Cd2WGeO6 (space group R3, #146) / LAK / calculated band gap: 1.66 eV
ordered In0.5Ga0.5TeH (space group Pmm2, #25) / GGA-PBE / calculated band gap: 0.00 eV
CoNiSb6 (space group C2/m, #12), (001) biaxial strain, ε = +2% / r2SCAN meta-GGA / calculated band gap: 0.00 eV
LaScAl2O6 (space group Fm-3m, #225) / r2SCAN meta-GGA / calculated band gap: 2.15 eV
SrSnO3 (space group Imma, #74), (001) biaxial strain, ε = +0.75% / HSE06@PBE / calculated band gap: 2.93 eV; vs observed: unstrained SrSnO3 (perovskite, Pnma): optical gap = 4.06 eV
B1 AlN / PBEsol0 / calculated band gap: 6.58 eV; vs observed: AlN (P63mc): band gap = 6.28 eV
Al2CS (space group P3m1, #156) / GGA-PBE / calculated band gap: 1.62 eV
β′-MoO3, (001) biaxial strain, ε = -0.5% / DFT-LDA / calculated band gap: 1.32 eV; vs observed: unstrained MoO3 (Pnma): band gap = 2.8 eV (powder, diffuse reflectance)
ordered In0.75Al0.25N (space group Pmm2, #25) / DFT-LDA / calculated band gap: 0.24 eV
AgAl (space group R-3m, #166), (0001) biaxial strain, ε = +2.4% / GGA-PBEsol / calculated band gap: 0.00 eV
Rb2AgI3 (space group P-3m1, #164) / GGA-PBEsol / calculated band gap: 2.30 eV
K2PdO2 (space group Immm) / HSE06@PBE / calculated band gap: 3.20 eV
HfSi2O6 (space group C222, #21) / r2SCAN+SOC / calculated band gap: 5.52 eV
W2TiVO8 (space group Cm, #8) / revTPSS / calculated band gap: 0.00 eV
TaPF (space group P3m1, #156) / PBE+rVV10L / calculated band gap: 0.00 eV
InGaAlN3 (space group Imm2, #44), (001) biaxial strain, ε = +1.2% / HSE06@PBE / calculated band gap: 2.30 eV
A-type Y2O3 (space group P-3m1, #164) / GW (G0W0 from PBE) / calculated band gap: 5.85 eV; vs observed: Y2O3 (Ia-3): band gap = 5.6 eV (approximate)
SiO2 (space group C2, #5), +2.4% shear, axes [100] and [010] / PBE0@PBE / calculated band gap: 8.31 eV; vs observed: unstrained SiO2 (phase not stated): band gap = 9.0 eV (indirect)
ordered Cd0.5Zn0.5SnO3 (space group R3, #146), (10-10) biaxial strain, ε = -0.75% / PBE0@PBE / calculated band gap: 3.84 eV
Ge7Si (space group Cmm2) / MS2 / calculated band gap: 0.27 eV
C, sheet, uniaxially strained in-plane by +2%, normal to a shortest lattice vector, remaining dimensions unchanged / HSE06 hybrid DFT / calculated band gap: 0.00 eV
SrIn2SbP (space group P6_3mc, #186), +1.5% strain applied along the [0001] axis / GGA-PBE / calculated band gap: 0.21 eV
ScInGa2O6 (space group P-3m1), +4.5% shear strain between [0001] and [1-100] / GGA-PBE / calculated band gap: 1.86 eV
Mg4SnN4 (space group P-43m) / revPBE / calculated band gap: 0.73 eV